When 2H-AlN is calculated with RPBE+D4, the volume per atom is 10 Å³/atom. As measured, it has a volume of 10.43 Å³/atom (diffraction).
We ran r2SCAN+rVV10 on GaInSSe (space group P-6m2, #187) and found that its theoretical minimum direct energy gap is 1.025 eV.